PET-OMat-S (machine-learned potential) gives Cu3Au-type InLa3 an average volume per atom of 32.6 A^3/atom. Measurements on InLa3 (Pm-3m) find a volume of 32.88 Å³/atom (diffraction). GGA-PBE gives CoRuMoTi in Pmmm an average volume per atom of 14.0 A^3/atom. LDA gives ZnSnS2 in R3m (under biaxial strain of +2.4% in the (0001) plane) an average volume per atom of 23.6 A^3/atom. LDA gives Ir5NiGe3Si3 in Imm2 (on the lattice of Co5NiGe3Si3) a density of states within about 0.4 eV of the Fermi energy of 0.523 states/eV per atom. r²SCAN predicts that GaCaLi in P-6m2 (under biaxial strain of -0.8% in the (0001) plane) has a lattice parameter a of 4.771 Å, a lattice constant c of 10.49 Å, a ρ of 2.811 g/cc, a mean nearest-neighbour distance of 2.913 Å, a shortest Li nearest-neighbour distance of 2.755 Å and a maximum distance from Li to its first-shell neighbors of 2.771 Å. rev-vdW-DF2 gives ZrSnSe4 in P2/m a ΔHf of -0.80 eV per atom. r²SCAN gives K3Ta2NbO9 in P4/mmm a min. optical phonon freq. at Γ (imag. as negative) of -186.7 cm⁻¹. GGA-PBE gives Al7CuMo2Ta in Cm a ΔHf of -0.23 eV per atom. GGA-PBEsol gives BAl3P2As2 in P3m1 an electron effective mass of 0.16 m₀. r²SCAN gives AlFeO3 in R3c (remark: not the ground state) a ΔHf of -2.46 eV per atom. GGA-PBE predicts that MoVS4 in P-3m1 (+1% uniaxial strain along [1-100], other dimensions held) has a density of states within about 0.4 eV of the Fermi energy of 0.290 states/eV per atom, a spin polarisation near the Fermi level of -17.65 % and a largest local magnetic moment (spin contribution) of 0.635 μ_B. GGA-PBEsol gives tungsten(VI) sulfide (WS3) in P4/ncc a ΔHf of -0.33 eV per atom. HSE gives GeSi2 in I-4m2 (under biaxial strain of -0.5% in the (001) plane) a calculated energy band gap of 1.10 eV. rev-vdW-DF2 gives Mo2WNbSe8 in P3m1 (under biaxial strain of -2% in the (0001) plane) a density of states within about 0.4 eV of the Fermi energy of 0.241 states/eV per atom. GGA-PBEsol predicts that NiCoGeSi in Pmn2_1 (same cell size and shape as NiPtGeSi) has a mean nearest-neighbour distance of 2.361 Å and a mean distance between the cobalt site and the 10 closest atoms of 2.612 Å. GGA-PBE gives niobium hemicarbide (Nb2C) in P-3m1 a min. optical phonon freq. at Γ (imag. as negative) of 148.6 cm⁻¹. LDA gives lithium metaniobate (LiNbO3) in C2/m an electron effective mass of 1.29 m₀. LDA predicts that ordered Ga0.875Al0.125Sb in Pmm2 (remark: doubtful: the gap is so narrow that the bands may be inverted) has an electron effective mass of 0.02 m₀. GGA-PBE predicts that AlMn3C in Pm-3m has a calculated energy band gap of 0.00 eV. LDA gives ScGaN2 in P4/mmm a ρ of 5.804 g/cc, a mean nearest-neighbour distance of 2.163 Å, a lattice parameter a of 3.059 Å, a lattice constant c of 4.363 Å and a mean distance between the gallium site and the 6 closest atoms of 2.169 Å. rVV10 predicts that Pb2ZnF6 in I4/mmm has a ρ of 7.697 g/cc, a mean nearest-neighbour distance of 2.241 Å, a lattice parameter a of 4.027 Å, a lattice constant c of 15.80 Å and a mean radius of the first coordination shell around the fluorine site of 2.576 Å. LAK gives CaCrMoO6 in P312 (on the lattice of CaTiMoO6) a magnetization M of 0.22 μB/atom. MACE-MPA-0+D3(BJ) (machine-learned potential) predicts that ordered Cd0.25Zn0.75O in R3m has a modulus of rigidity (Hill average) of 30.33 GPa, a VRH-averaged elastic modulus E of 83.91 GPa, an elastic constant C11 of 170.1 GPa, an elastic constant C12 of 90.86 GPa, an elastic constant C13 of 87.42 GPa and an elastic constant C33 of 209.4 GPa. LAK predicts that ordered In0.75Al0.25N in Pm (+3% (001) biaxial strain, out-of-plane dimension fixed) has a calculated energy band gap of 0.84 eV.